With r²SCAN, we obtain for RbTiF4 (space group Imma) a cell volume per atom of 17.8 A^3/atom.

Calculations on V3Ir5 (space group Cmmm) with PBE yield a cell volume per atom of 14.0 A^3/atom.

Calculations on TlCuCoS2 (space group Cc) with r²SCAN yield a cell volume per atom of 20.7 A^3/atom.

Calculations on WMoBr6 (space group P-62m) with r2SCAN+U+rVV10 yield a cell volume per atom of 29.8 A^3/atom.

With r2SCAN+rVV10, we obtain for samarium(III) nitride (space group Fm-3m) a cell volume per atom of 16.0 A^3/atom. Measurements on it find a volume of 15.89 Å³/atom (diffraction).

With PBE, we obtain for double perovskite Sr2YBiO6 a cell volume per atom of 15.2 A^3/atom.

With r²SCAN, we obtain for YCuAs (space group Pnma) a cell volume per atom of 18.4 A^3/atom.

With r2SCAN+rVV10, we obtain for La3SbSe3 (space group P4/nmm) a cell volume per atom of 28.4 A^3/atom.

Calculations on Lu2CoSi3 (space group P6/mmm) with r²SCAN yield a cell volume per atom of 17.2 A^3/atom.

Calculations on La2SbAs (space group R-3m) with r²SCAN yield a cell volume per atom of 32.5 A^3/atom.

With r2SCAN+rVV10, we obtain for Be2GaAsTe2 (space group P3m1) a cell volume per atom of 22.5 A^3/atom.

With r2SCAN+rVV10, we obtain for Pd2CuZn (space group I4/mmm) a cell volume per atom of 13.3 A^3/atom.

Calculations on ZnMnSe2 (space group Pmc2_1) with r2SCAN+rVV10 yield a cell volume per atom of 23.5 A^3/atom.

Calculations on Sr3MoO6 (space group P2_1/c) (no spin) with PBE yield a cell volume per atom of 15.0 A^3/atom.

Calculations on EuSF (space group P4/nmm) with r²SCAN yield a cell volume per atom of 17.7 A^3/atom.

Calculations on lithium cobaltate (space group P-1) with r²SCAN yield a cell volume per atom of 7.9 A^3/atom. Experiment gives LiCoO2 (R-3m) a volume of 8.06 Å³/atom (diffraction).

Calculations on Rb2CuFeCl6 (space group C2/m) with r2SCAN+U+rVV10 yield a cell volume per atom of 25.1 A^3/atom.

With HSE06, we obtain for Li4ZrTiN4 (space group P2) a cell volume per atom of 9.4 A^3/atom.

With r²SCAN, we obtain for NaRuP (space group P4/nmm) (no spin) a cell volume per atom of 17.6 A^3/atom.

With r2SCAN+U, we obtain for Ca3MnSbF5 (space group P4/nmm) a cell volume per atom of 16.2 A^3/atom.

Calculations on FeHf(BO3)2 (space group P-1) with PBE yield a cell volume per atom of 10.3 A^3/atom.

With r²SCAN, we obtain for CsYZnF6 (space group Imma) a cell volume per atom of 18.6 A^3/atom.

Calculations on MoNiP2 (space group P6_3/mmc) with PBE yield a cell volume per atom of 13.6 A^3/atom.

Calculations on LiZnSb (space group P63mc) with PBE yield a cell volume per atom of 20.8 A^3/atom.

Calculations on PdAu2Cl4 (space group P-1) with r2SCAN+rVV10 yield a cell volume per atom of 23.2 A^3/atom.

Calculations on spodumene (LiAlSi2O6) (no spin) with r²SCAN yield a cell volume per atom of 9.7 A^3/atom. Experimentally, LiAlSi2O6 (C2/c) has a volume of 9.71 Å³/atom (293 K, diffraction).

Calculations on Cs2Mn3S4 (space group Ibam) with HSE06 yield a cell volume per atom of 27.5 A^3/atom. Experiment gives it a volume of 26.86 Å³/atom (diffraction).

Calculations on PtIBr (space group P2_1/c) with r2SCAN+D4 yield a cell volume per atom of 30.5 A^3/atom.

With r2SCAN+rVV10, we obtain for KPdIO5 (space group Imma) a cell volume per atom of 14.0 A^3/atom.

Calculations on Fe5Nb2O12 (space group R3) with r2SCAN+rVV10 yield a cell volume per atom of 10.9 A^3/atom.

With r²SCAN, we obtain for Y2Pt2AuPb2 (space group P-4m2) a cell volume per atom of 23.0 A^3/atom.

With PBE, we obtain for CsFeO2 (space group Pnma) a cell volume per atom of 18.9 A^3/atom.